Calculated properties

Experiment gives unstrained AgAlTe2 (I-42d) a volume of 29.31 Å³/atom (diffraction). According to AM05, chalcopyrite silver aluminum telluride ((110) plane strained biaxially by +1.6%) has a cell volume per atom of 30.8 Å³ per atom.